Compound & Symmetry & System & observed & Theory & Result \\
\hline
orthorhombic Sm-123 & - & -3% biaxial strain in the (001) plane & - & hybrid DFT (HSE06) & computed VBM–CBM gap 0.0 eV \\
Sr$_4$ScNbO$_8$ & C2/m & - & - & MACE-MPA-0 (machine-learned potential) & atomic volume 15 A^3/atom \\
K2PdCl4 & P4/mmm & - & volume = 28.77 Å³/atom (diffraction) & rev-vdW-DF2 & atomic volume 29 A^3/atom \\
FeCoNi & P3m1 & - & Fe0.3333Co0.3333Ni0.3333 (alloy, Fm-3m): saturation moment per atom = 1.7 μB (5 K, SQUID magnetometry) & WC & net magnetization 1.5 μB/atom \\